Q: What does GGA-PBEsol give for cubic perovskite NiO3Sr (remark: doubtful)?
A: The largest spin moment on one atom is 0.657 μB.

Task: estimate the MGGAC result for cubic Cs2CuF6Rb (space group Fm-3m, no. 225).
Answer: largest spin moment on one atom 1.216 μB

Task: estimate the PBEsol+SOC result for orthorhombic C2CrLa (space group Amm2, no. 38) (P = 4 GPa).
Answer: largest spin moment on one atom 1.358 μB and largest orbital moment on one atom, in size 0.008 μB

Q: What does HSE03 give for CoCuO4 (space group I41md) (at 8 GPa)?
A: The largest spin moment on one atom is 0.811 μB.

Q: What does HISS give for CoGeF4 (space group C2/c) (at 3 GPa)?
A: The largest spin moment on one atom is 2.728 μB.

Task: estimate the GGA-PBEsol result for rhombohedral Ba2Ga2MnO6 (space group R-3m, no. 166) (P = 5 GPa).
Answer: largest spin moment on one atom 2.786 μB

Q: What does r²SCAN give for AgFe2SbTe4 (space group Aem2) (remark: doubtful: it relaxed to a cell whose proportions differ from the given one's by over 8%)?
A: The largest spin moment on one atom is 3.279 μB.

Q: What does HSE give for rhombohedral F6GaNi (space group R-3, no. 148) (AFM, alternating (10-10) planes)?
A: The largest spin moment on one atom is 0.894 μB.

Q: What does HSE give for trigonal Cl6CrRbV (space group P-31c, no. 163) ((0001) biaxial strain, ε = +0.5%)?
A: The largest spin moment on one atom is 3.004 μB, the energy relative to the unstrained cell is 0.165 meV/atom and the mean in-plane stress, positive in tension is 0.250 GPa.

Q: What does r²SCAN give for C14H20CuF12N2O2 (space group P2/c) (at 1.5 GPa)?
A: The largest spin moment on one atom is 0.617 μB.

Q: What does HSE give for tetragonal Cl4Np (space group I4_1/amd, no. 141)?
A: The largest spin moment on one atom is 2.890 μB.

Task: estimate the r²SCAN result for trigonal Cs2F6Re (space group P-3m1, no. 164) ((0001) biaxial strain, ε = +0.75%).
Answer: largest spin moment on one atom 2.568 μB, energy relative to the unstrained cell 0.089 meV/atom and mean in-plane stress, positive in tension 0.357 GPa

Task: estimate the OFR2 result for monoclinic GdHO2 (space group P2_1/m, no. 11).
Answer: largest spin moment on one atom 6.649 μB

Task: estimate the LDA result for C14H24N2NiO15P4 (space group C2/c) (at 4 GPa).
Answer: largest spin moment on one atom 1.514 μB

Q: What does r²SCAN give for α-NiMoO4 (space group C2/m) (+2.4% biaxial strain in the (100) plane, other dimensions held)?
A: The largest spin moment on one atom is 1.679 μB, the energy relative to the unstrained cell is 13.61 meV/atom and the mean in-plane stress, positive in tension is 7.011 GPa.
When unstrained NiMoO4 (C2/m) is measured, the ordered moment is 1.45 μB (for Ni, 1.5 K, neutron powder diffraction).

Q: What does HSE give for tetragonal Ruddlesden–Popper Ca3Mn2O7 (remark: not the ground state)?
A: The largest spin moment on one atom is 2.635 μB.